DFT results

rock salt DyAs by LAK → formation energy from the elements -1.6 eV per atom [measured: formation enthalpy -78.1 kcal/mol, or -1.69 eV/atom (NaCl structure)]
beta-Cs2SO4 by SCAN → formation energy from the elements -2.1 eV per atom [measured: formation enthalpy -1443 kJ/mol (orthorhombic)]
K2FeGe3Se8 (space group P21) by hybrid DFT (HSE06) → formation energy from the elements -0.7 eV per atom
InF3 (space group R-3c, rhombohedral) by r2SCAN+D3 → formation energy from the elements -2.8 eV per atom [measured: formation enthalpy -1189 kJ/mol]
C15 HfCo2 (space group Fd-3m, cubic) by r2SCAN+D4 → formation energy from the elements -0.3 eV per atom [measured: formation enthalpy -118.2 kJ/mol (298 K, direct synthesis calorimetry)]
rock salt EuSe by DFT (r2SCAN) → formation energy from the elements -2.3 eV per atom [measured: formation enthalpy -392.4 kJ/mol (rock-salt, 298 K)]
KEuPSe4 (space group P2_1/m, monoclinic) by DFT (r2SCAN) → formation energy from the elements -1.2 eV per atom
Mn2ZnAs2 (space group P-3m1, trigonal) by rev-vdW-DF2 → formation energy from the elements 0.0 eV per atom
CdCl2-type CoCl2 (space group R-3m) by BEEF-vdW → formation energy from the elements -0.7 eV per atom [measured: formation enthalpy -313 kJ/mol (298 K, assessed thermochemical data)]
K4Nb6O17 (space group Pna2_1, orthorhombic) by RPBE → formation energy from the elements -2.5 eV per atom
theta-CuAl2 by B3LYP → formation energy from the elements -0.2 eV per atom [measured: formation enthalpy -40.2 kJ/mol (θ)]
2H-MoSe2 (space group P6_3/mmc, hexagonal) by revPBE+D3 → formation energy from the elements -0.7 eV per atom [measured: formation enthalpy -234.2 kJ/mol (powder, 298.15 K, fluorine-combustion calorimetry)]
double perovskite Sr2YTaO6 by HSEsol → formation energy from the elements -3.4 eV per atom
Th3P4-type Nd3Te4 by revTPSS → formation energy from the elements -1.5 eV per atom
NdTe2 (space group P4/nmm, tetragonal) by r2SCANh → formation energy from the elements -1.5 eV per atom
cubic vacancy-ordered double perovskite Rb2TeI6 by rVV10 → formation energy from the elements -0.8 eV per atom
beta-FeSe (space group P4/nmm, tetragonal) by RPBE → formation energy from the elements -0.3 eV per atom [measured: formation enthalpy -75.3 kJ/mol, or -0.39 eV/atom (298 K)]
SbSeI (space group Pnma, orthorhombic) by vdW-DF-cx → formation energy from the elements -0.3 eV per atom [measured: formation enthalpy -22.3 kcal/mol (vapour pressure measurement)]
Cs4Ge(P2Se6)2 (space group Pca2_1, orthorhombic) by r2SCANh → formation energy from the elements -0.7 eV per atom
Cs2MgSn3Se8 (space group P2_12_12_1, orthorhombic) by HSEsol → formation energy from the elements -0.8 eV per atom
HoPO4 (space group I4_1/amd, tetragonal) by r2SCANh → formation energy from the elements -3.4 eV per atom [measured: formation enthalpy -1972 kJ/mol (powder, 298.15 K, oxide-melt solution calorimetry)]
MgBr2 (space group P-3m1) by optB88-vdW → formation energy from the elements -1.6 eV per atom [measured: formation enthalpy -524.3 kJ/mol (hexagonal, 298 K)]
SmBiW2O9 (space group Pnma, orthorhombic) by PBE+U → formation energy from the elements -2.5 eV per atom
Heusler Pd2TiIn by hybrid DFT (HSE06) → formation energy from the elements -0.7 eV per atom